First-principles data

Mg3Zn2STe4 [Cm] / PET-MAD-S 1.6 (machine-learned potential) / G_VRH 17.93 GPa / polycrystalline Young's modulus (Hill) 47.26 GPa / Poisson's ratio (Voigt–Reuss–Hill average) 0.318 / speed of sound (longitudinal, polycrystalline) 3.978 km/s / isotropic aggregate VS 2.055 km/s / Debye temperature derived from elastic moduli 222.5 K
Ge4S2SeTe [Cm] / r²SCAN (remark: doubtful: it relaxed to a cell whose proportions differ from the given one's by over 8%) / G_VRH 16.10 GPa / polycrystalline Young's modulus (Hill) 40.28 GPa / Poisson's ratio (Voigt–Reuss–Hill average) 0.251 / speed of sound (longitudinal, polycrystalline) 3.171 km/s / isotropic aggregate VS 1.828 km/s
Sn4GeTe5 [R-3m] / MACE-MPA-0 (machine-learned potential) / G_VRH 22.05 GPa / polycrystalline Young's modulus (Hill) 55.69 GPa / second-order elastic constant C11 67.04 GPa / second-order elastic constant C12 18.37 GPa / second-order elastic constant C13 31.29 GPa / second-order elastic constant C33 56.72 GPa
Rb3MoO3F3 [R3] / GGA-PBEsol / G_VRH 12.63 GPa / polycrystalline Young's modulus (Hill) 33.47 GPa / second-order elastic constant C11 54.12 GPa / second-order elastic constant C12 29.33 GPa / second-order elastic constant C13 23.75 GPa
Ba2LuAsO6 [Fm-3m] / SevenNet-l3i5+D3(BJ) (machine-learned potential) / G_VRH 92.03 GPa / polycrystalline Young's modulus (Hill) 228.4 GPa / Poisson's ratio (Voigt–Reuss–Hill average) 0.241 / speed of sound (longitudinal, polycrystalline) 5.938 km/s / isotropic aggregate VS 3.469 km/s / Debye temperature derived from elastic moduli 481.4 K
Ba2LuVO6 [Fm-3m] / PET-OMAD-S (machine-learned potential) / G_VRH 59.53 GPa / polycrystalline Young's modulus (Hill) 157.1 GPa / second-order elastic constant C11 238.5 GPa / second-order elastic constant C12 98.50 GPa / second-order elastic constant C44 53.43 GPa / Poisson's ratio (Voigt–Reuss–Hill average) 0.320
Hf2Ge2SeS [P4mm] / PET-OMAD-S (machine-learned potential) / G_VRH 70.69 GPa / polycrystalline Young's modulus (Hill) 178.0 GPa / second-order elastic constant C11 200.8 GPa / second-order elastic constant C12 97.82 GPa / second-order elastic constant C13 74.51 GPa / second-order elastic constant C33 211.4 GPa
Pd2Te2SeS [Pm] / PET-OMat-S (machine-learned potential) / G_VRH 19.76 GPa / polycrystalline Young's modulus (Hill) 52.70 GPa / Poisson's ratio (Voigt–Reuss–Hill average) 0.334 / speed of sound (longitudinal, polycrystalline) 3.296 km/s / isotropic aggregate VS 1.646 km/s / Debye temperature derived from elastic moduli 196.3 K
HfZr3Zn2In2 [I4mm] / PET-OMAD-S (machine-learned potential) / G_VRH 45.70 GPa / polycrystalline Young's modulus (Hill) 119.1 GPa / max. Γ phonon freq. (computed cell) 219.0 cm-1 / enthalpy of mixing ΔH_mix from the P4/mmm end members Zr2ZnIn and Hf2ZnIn -1.464 meV/atom / Poisson's ratio (Voigt–Reuss–Hill average) 0.303 / speed of sound (longitudinal, polycrystalline) 4.314 km/s
ScGaF6 [Fm-3m] / GGA-PBEsol / G_VRH 49.27 GPa / polycrystalline Young's modulus (Hill) 128.1 GPa / second-order elastic constant C11 266.1 GPa / second-order elastic constant C12 27.50 GPa / second-order elastic constant C44 24.60 GPa
ScCdInO4 [R3m] / MACE-MPA-0 (machine-learned potential) / G_VRH 34.96 GPa / polycrystalline Young's modulus (Hill) 96.10 GPa / second-order elastic constant C11 192.0 GPa / second-order elastic constant C12 119.5 GPa / second-order elastic constant C13 80.62 GPa / second-order elastic constant C33 205.3 GPa
ZnSnF6 [P312] / GGA-PBEsol / G_VRH 28.05 GPa / polycrystalline Young's modulus (Hill) 70.71 GPa / second-order elastic constant C11 70.00 GPa / second-order elastic constant C12 28.44 GPa / second-order elastic constant C13 38.43 GPa
Sc2Cd [Cmcm] / PET-OMat-S (machine-learned potential) / G_VRH 26.48 GPa / polycrystalline Young's modulus (Hill) 69.28 GPa / Poisson's ratio (Voigt–Reuss–Hill average) 0.308 / speed of sound (longitudinal, polycrystalline) 4.434 km/s / isotropic aggregate VS 2.334 km/s / Debye temperature derived from elastic moduli 273.1 K
Ti3AuN [P63/mmc] / PET-OMat-S (machine-learned potential) / G_VRH 65.62 GPa / polycrystalline Young's modulus (Hill) 172.1 GPa / second-order elastic constant C11 267.6 GPa / second-order elastic constant C12 103.4 GPa / second-order elastic constant C13 87.82 GPa / second-order elastic constant C33 275.0 GPa
cesium bromide (CsBr) [P63/mmc], initial structure: P63/mmc / PET-OMAD-S (machine-learned potential) / G_VRH 4.54 GPa / polycrystalline Young's modulus (Hill) 12.15 GPa / energy relative to the CsCl-type phase 6.14 meV/atom / Poisson's ratio (Voigt–Reuss–Hill average) 0.337 / speed of sound (longitudinal, polycrystalline) 2.191 km/s / isotropic aggregate VS 1.086 km/s; vs experiment: CsBr (CsCl type, Pm-3m): longitudinal speed of sound 2.491 km/s (single crystal, 286 K, Hill average of single-crystal constants, ultrasonic pulse), transverse speed of sound 1.408 km/s (single crystal, 298 K, Hill average of single-crystal constants, ultrasonic pulse); CsBr (Pm-3m): Young's modulus 22.4 GPa (polycrystal, 293 K, Hill average computed from single-crystal elastic constants), Poisson's ratio 0.27 (isotropic value compiled from measured elastic data); CsBr (cubic, Pm-3m): shear modulus 8.8 GPa (293 K, polycrystal average from single-crystal data)
CaAuCu [Imm2] / PET-OMAD-S (machine-learned potential) / G_VRH 25.30 GPa / polycrystalline Young's modulus (Hill) 68.05 GPa / Poisson's ratio (Voigt–Reuss–Hill average) 0.345 / speed of sound (longitudinal, polycrystalline) 3.550 km/s / isotropic aggregate VS 1.726 km/s / Debye temperature derived from elastic moduli 214.2 K
YSnN2 [R-3m] / PET-OMat-S (machine-learned potential) / G_VRH 60.54 GPa / polycrystalline Young's modulus (Hill) 158.1 GPa / second-order elastic constant C11 230.9 GPa / second-order elastic constant C12 80.04 GPa / second-order elastic constant C13 89.53 GPa / second-order elastic constant C33 239.4 GPa
IrCuAl2 [P4/mmm] / PET-OMAD-S (machine-learned potential) / G_VRH 72.04 GPa / polycrystalline Young's modulus (Hill) 189.3 GPa / Poisson's ratio (Voigt–Reuss–Hill average) 0.314 / speed of sound (longitudinal, polycrystalline) 5.206 km/s / isotropic aggregate VS 2.713 km/s / Debye temperature derived from elastic moduli 383.0 K
YScAlN3 [P3m1] / PET-OMat-S (machine-learned potential) / G_VRH 106.6 GPa / polycrystalline Young's modulus (Hill) 268.4 GPa / second-order elastic constant C11 342.4 GPa / second-order elastic constant C12 126.9 GPa / second-order elastic constant C13 82.34 GPa / second-order elastic constant C33 402.9 GPa
BiCuHfS4 [Imma] / PET-OMAD-S (machine-learned potential) / G_VRH 27.29 GPa / polycrystalline Young's modulus (Hill) 72.74 GPa / Poisson's ratio (Voigt–Reuss–Hill average) 0.333 / speed of sound (longitudinal, polycrystalline) 4.111 km/s / isotropic aggregate VS 2.058 km/s / Debye temperature derived from elastic moduli 247.9 K
RbCdYCl6 [P312] / PET-MAD-S 1.6 (machine-learned potential) / G_VRH 6.17 GPa / polycrystalline Young's modulus (Hill) 16.25 GPa / second-order elastic constant C11 30.62 GPa / second-order elastic constant C12 15.62 GPa / second-order elastic constant C13 10.73 GPa / second-order elastic constant C33 13.31 GPa
V4ZnSnC2 [P-6m2] / PET-MAD-S 1.6 (machine-learned potential) / G_VRH 85.94 GPa / polycrystalline Young's modulus (Hill) 214.8 GPa / second-order elastic constant C11 263.5 GPa / second-order elastic constant C12 78.54 GPa / second-order elastic constant C13 100.1 GPa / second-order elastic constant C33 208.2 GPa
HfTaW2C4 [Cmmm] / SevenNet-l3i5 (machine-learned potential) / G_VRH 96.60 GPa / polycrystalline Young's modulus (Hill) 262.3 GPa / Poisson's ratio (Voigt–Reuss–Hill average) 0.358 / speed of sound (longitudinal, polycrystalline) 5.516 km/s / isotropic aggregate VS 2.595 km/s / Debye temperature derived from elastic moduli 388.5 K
AlGaPSb [Cc] / PET-OMAD-S+D3(BJ) (machine-learned potential) / G_VRH 35.90 GPa / polycrystalline Young's modulus (Hill) 91.73 GPa / max. Γ phonon freq. (computed cell) 438.9 cm-1 / enthalpy of mixing ΔH_mix from the I-42d end members Al2PSb and Ga2PSb 4.569 meV/atom / Poisson's ratio (Voigt–Reuss–Hill average) 0.278 / empirically estimated Vickers hardness 5.421 GPa